Computed values

crystal & symmetry & case & method & remark & highest zone-center phonon frequency [cm⁻¹] & observed \\
\hline
ScN & F-43m, no. 216 & cell parameters taken from GaN & MACE-MPA-0 (machine-learned potential) & without LO-TO splitting & 677 & ScN (Fm-3m): highest zone-centre phonon = 340.7 cm⁻¹ (film, spectroscopic ellipsometry) \\
rock-salt ZnO & - & (001)-plane biaxial strain: +1.6% & GGA-PBEsol & without LO-TO splitting & 301 & ZnO (P63mc): highest zone-centre phonon = 552 cm⁻¹ (the silent B1 mode, at 10 K, by inelastic neutron scattering, on a single crystal) \\
CuAl3 & P4/mmm, no. 123 & - & PET-OMat-S (machine-learned potential) & without LO-TO splitting & 289 & - \\
Rb3Y2P3 & R-3m, no. 166 & - & PET-OMAD-S (machine-learned potential) & without LO-TO splitting & 385 & - \\